Simulation summary

Task: estimate the r²SCAN, harmonic result for PbNb2O6 in Pbcn.
Answer: lowest zone-centre optical mode frequency calculated with r2SCAN (negative if imaginary) 43 cm-1, largest vibrational wavenumber at the Brillouin-zone centre (r2SCAN, LO shift omitted) 860 cm-1, min. cell-doubling phonon freq. (r2SCAN, imaginary as negative) 25 cm-1, most negative vibrational frequency with the r2SCAN meta-GGA (0 if all frequencies are real) 0 cm-1, highest lattice vibrational frequency from the r2SCAN meta-GGA 871 cm-1 and first moment of the normalized r2SCAN phonon density of states 338 cm-1

Task: estimate the r²SCAN, harmonic result for Sr4La4Al6WSiO24 in R3.
Answer: lowest zone-centre optical mode frequency calculated with r2SCAN (negative if imaginary) 25 cm-1, largest vibrational wavenumber at the Brillouin-zone centre (r2SCAN, LO shift omitted) 910 cm-1, min. cell-doubling phonon freq. (r2SCAN, imaginary as negative) 62 cm-1, most negative vibrational frequency with the r2SCAN meta-GGA (0 if all frequencies are real) 0 cm-1, highest lattice vibrational frequency from the r2SCAN meta-GGA 919 cm-1 and first moment of the normalized r2SCAN phonon density of states 373 cm-1

Q: What does r²SCAN, harmonic give for Sc9Mo11Ge4Si12 in Pm (element: Ge)?
A: The lowest zone-centre optical mode frequency calculated with r2SCAN (negative if imaginary) is 81 cm-1, the largest vibrational wavenumber at the Brillouin-zone centre (r2SCAN, LO shift omitted) is 427 cm-1, the min. cell-doubling phonon freq. (r2SCAN, imaginary as negative) is 49 cm-1, the most negative vibrational frequency with the r2SCAN meta-GGA (0 if all frequencies are real) is 0 cm-1, the highest lattice vibrational frequency from the r2SCAN meta-GGA is 431 cm-1 and the first moment of the normalized r2SCAN phonon density of states is 249 cm-1.

Task: estimate the r²SCAN, harmonic result for VMo2 in P-3m1.
Answer: lowest zone-centre optical mode frequency calculated with r2SCAN (negative if imaginary) 224 cm-1, largest vibrational wavenumber at the Brillouin-zone centre (r2SCAN, LO shift omitted) 261 cm-1, min. cell-doubling phonon freq. (r2SCAN, imaginary as negative) 132 cm-1, most negative vibrational frequency with the r2SCAN meta-GGA (0 if all frequencies are real) 0 cm-1, highest lattice vibrational frequency from the r2SCAN meta-GGA 301 cm-1 and first moment of the normalized r2SCAN phonon density of states 219 cm-1

Q: What does r²SCAN, harmonic give for YTc2 in Pnma?
A: The lowest zone-centre optical mode frequency calculated with r2SCAN (negative if imaginary) is 46 cm-1, the largest vibrational wavenumber at the Brillouin-zone centre (r2SCAN, LO shift omitted) is 264 cm-1, the min. cell-doubling phonon freq. (r2SCAN, imaginary as negative) is -33 cm-1, the most negative vibrational frequency with the r2SCAN meta-GGA (0 if all frequencies are real) is -33 cm-1 and the highest lattice vibrational frequency from the r2SCAN meta-GGA is 264 cm-1.

Task: estimate the r²SCAN+rVV10, harmonic result for gallium monophosphide (GaP).
Answer: lowest zone-centre optical mode frequency calculated with r2SCAN (negative if imaginary) 363 cm-1, largest vibrational wavenumber at the Brillouin-zone centre (r2SCAN, LO shift omitted) 363 cm-1, min. cell-doubling phonon freq. (r2SCAN, imaginary as negative) 83 cm-1, most negative vibrational frequency with the r2SCAN meta-GGA (0 if all frequencies are real) 0 cm-1, highest lattice vibrational frequency from the r2SCAN meta-GGA 400 cm-1 and first moment of the normalized r2SCAN phonon density of states 253 cm-1
In the lab, GaP (F-43m) shows a highest zone-centre phonon of 364.8 cm⁻¹ (far-infrared ellipsometry).

Task: estimate the r²SCAN+rVV10, harmonic result for In4AsSe in P-3m1.
Answer: lowest zone-centre optical mode frequency calculated with r2SCAN (negative if imaginary) 59 cm-1, largest vibrational wavenumber at the Brillouin-zone centre (r2SCAN, LO shift omitted) 150 cm-1, min. cell-doubling phonon freq. (r2SCAN, imaginary as negative) 32 cm-1, most negative vibrational frequency with the r2SCAN meta-GGA (0 if all frequencies are real) 0 cm-1, highest lattice vibrational frequency from the r2SCAN meta-GGA 173 cm-1 and first moment of the normalized r2SCAN phonon density of states 94 cm-1

Q: What does r²SCAN, harmonic give for Sc2Au3Al5 in Cmc21 (element: Al)?
A: The lowest zone-centre optical mode frequency calculated with r2SCAN (negative if imaginary) is 45 cm-1, the largest vibrational wavenumber at the Brillouin-zone centre (r2SCAN, LO shift omitted) is 355 cm-1, the min. cell-doubling phonon freq. (r2SCAN, imaginary as negative) is 28 cm-1, the most negative vibrational frequency with the r2SCAN meta-GGA (0 if all frequencies are real) is 0 cm-1, the highest lattice vibrational frequency from the r2SCAN meta-GGA is 355 cm-1 and the first moment of the normalized r2SCAN phonon density of states is 195 cm-1.